DFT results

monoclinic NiCo4Pd (P2/m) was studied in N12, where its density of states within about 0.2 eV of the Fermi level equals 0.929 states/eV per atom, its spin polarisation near the Fermi level equals -69.74 % and its largest spin moment on one atom equals 1.645 μB.
Within BEEF-vdW, tetragonal Zr2Si3C5 (I-4m2) is found to have a volume of 12.7 Å³/atom.
rutile SnO2 (at 4.5 GPa) was studied in hybrid DFT (HSE06), where its volume equals 11.8 Å³/atom. Experimentally, SnO2 (P42/mnm) at ambient pressure has a volume of 11.91 Å³/atom (diffraction).
Within hybrid DFT (HSE06), Nb2Pt (I4/mcm) (+1.6% biaxial strain in the (001) plane, other dimensions held) is found to have a computed band gap of 0.00 eV. Experiment gives unstrained Nb2Pt (P42/mnm) a band gap of 0 eV (a metal, no gap).
Within PET-OMat-S (machine-learned potential), TiSi2-type TiGe2 (+2% biaxial strain in (100), no Poisson relaxation) is found to have an energy relative to the unstrained cell of 11.52 meV/atom and a mean in-plane stress, positive in tension of 5.441 GPa.
orthorhombic Ba2ScAlO5 (Imma) was studied in DFT (PBEsol), where its formation energy equals -3.17 eV/atom.
CdTl4Sb4Se (R3m) was studied in PET-MAD-S 1.6 (machine-learned potential), where its lowest optical phonon at the zone centre (negative if imaginary) equals 17.99 cm⁻¹.
Within PET-OMat-S+D3(BJ) (machine-learned potential), Sc2InYN4 (R-3m) is found to have a lowest optical phonon at the zone centre (negative if imaginary) of 98.15 cm⁻¹.
orthorhombic BaMgC4 (Cmmm) (in the unit cell of CaMgC4) was studied in DFT (r2SCAN), where its mean distance to the nearest neighbour equals 1.602 Å and its mean distance from the Ba site to its 10 nearest neighbours equals 2.711 Å.
orthorhombic ordered Ta1.5Nb1.5Ir (Pmm2) was studied in OFR2, where its density of states within about 0.2 eV of the Fermi level equals 0.509 states/eV per atom.
monoclinic RbFeSe2 (C2/c) (under biaxial strain of -0.8% in the (010) plane) was studied in r2SCAN+rVV10, where its net magnetic moment equals 0.00 μB/atom.
Within SCAN+rVV10, tetragonal Hg2SnGeP4 (I-4) is found to have a formation energy of 0.02 eV/atom.